{"formula": "trigonal Mo5W4", "sg": "P-3m1", "xc": "r2SCAN meta-GGA", "average volume per atom [Å³/atom]": 15.8}
{"formula": "rhombohedral Co3Al3Si", "sg": "R-3m", "xc": "r2SCAN meta-GGA", "average volume per atom [Å³/atom]": 12.4}
{"formula": "Ti3CoPt2Si3", "sg": "P3m1", "xc": "GGA-PBEsol", "average volume per atom [Å³/atom]": 16.0}
{"formula": "W5MoN6", "sg": "P3m1", "case": "+1% biaxial strain in the (0001) plane", "xc": "MACE-MPA-0 (machine-learned potential)", "average volume per atom [Å³/atom]": 11.9}
{"formula": "rhombohedral In2Ga2BSb5", "sg": "R3m", "xc": "GGA-PBEsol", "average volume per atom [Å³/atom]": 28.8}
{"formula": "Co3Si", "sg": "P63/mmc", "case": "+3% uniaxial strain along [0001]", "xc": "GFN1-xTB (tight binding)", "average volume per atom [Å³/atom]": 10.7}
{"formula": "tetragonal Cd4Bi2O", "sg": "I4/mmm", "xc": "GGA-PBEsol", "average volume per atom [Å³/atom]": 23.0}
{"formula": "CrB-type niobium monoboride", "case": "+1% isotropic strain within the (010) plane", "xc": "PET-MAD-S 1.6 (machine-learned potential)", "average volume per atom [Å³/atom]": 11.7, "experiment": "unstrained NbB (Cmcm): volume 11.39 Å³/atom (diffraction)"}
{"formula": "monoclinic Sr2NbN3", "sg": "C2/c", "xc": "SevenNet-0+D3(BJ) (machine-learned potential)", "average volume per atom [Å³/atom]": 17.4}
{"formula": "CaPd4O8", "sg": "R-3m", "xc": "GGA-PBEsol", "average volume per atom [Å³/atom]": 13.9}
{"formula": "hexagonal cerium sesquioxide", "case": "-3% isotropic strain within the (11-20) plane", "xc": "GGA-PBEsol", "average volume per atom [Å³/atom]": 14.3, "experiment": "unstrained Ce2O3 (P321): volume 15.80 Å³/atom (diffraction)"}
{"formula": "trigonal SnIn4S7", "sg": "P-3m1", "xc": "r²SCAN+rVV10", "average volume per atom [Å³/atom]": 22.7}
{"formula": "Zr2CoGe2", "sg": "C2/m", "case": "at 5 GPa", "xc": "r2SCAN meta-GGA", "average volume per atom [Å³/atom]": 16.3}
{"formula": "Li2ReO3", "sg": "R-3c", "xc": "N12", "remark": "not the ground state", "average volume per atom [Å³/atom]": 8.5, "experiment": "Li2ReO3 (R3c): volume 8.79 Å³/atom (diffraction)"}
{"formula": "monoclinic La2InTe", "sg": "P2/m", "xc": "GGA-PBEsol", "average volume per atom [Å³/atom]": 33.1}
{"formula": "Ta4Ir5As5", "sg": "I-4", "xc": "r2SCAN meta-GGA", "average volume per atom [Å³/atom]": 19.0}
{"formula": "orthorhombic barium metasilicate", "case": "under 6 GPa pressure", "xc": "CHGNet 0.3.0 (machine-learned potential)", "average volume per atom [Å³/atom]": 15.2}
{"formula": "cubic Hf4Ag3AuCu16", "sg": "P-43m", "case": "under 3 GPa pressure", "xc": "GGA-PBEsol", "average volume per atom [Å³/atom]": 13.2}
{"formula": "BaCu2S2", "sg": "I4/mmm", "xc": "PET-MAD-S 1.6 (machine-learned potential)", "average volume per atom [Å³/atom]": 19.0, "experiment": "BaCu2S2 (Pnma): volume 19.67 Å³/atom (diffraction)"}
{"formula": "rhombohedral Ta3WS6", "sg": "R3", "case": "+1.6% [11-20] uniaxial strain", "xc": "GGA-PBEsol", "average volume per atom [Å³/atom]": 17.2}
{"formula": "rhombohedral PtPd2Ge4", "sg": "R-3m", "xc": "MACE-MPA-0 (machine-learned potential)", "average volume per atom [Å³/atom]": 17.9}
{"formula": "tetragonal Cd2Zn3Se5", "sg": "I-4m2", "case": "+3.6% isotropic strain within the (001) plane", "xc": "GGA-PBEsol", "average volume per atom [Å³/atom]": 25.1}
{"formula": "rhombohedral PoSe2", "sg": "R-3m", "case": "+3% [1-100] uniaxial strain", "xc": "DFT-LDA", "average volume per atom [Å³/atom]": 27.5}
{"formula": "monoclinic SnIBr2", "sg": "C2/m", "xc": "r²SCAN+D3(BJ)", "average volume per atom [Å³/atom]": 42.9}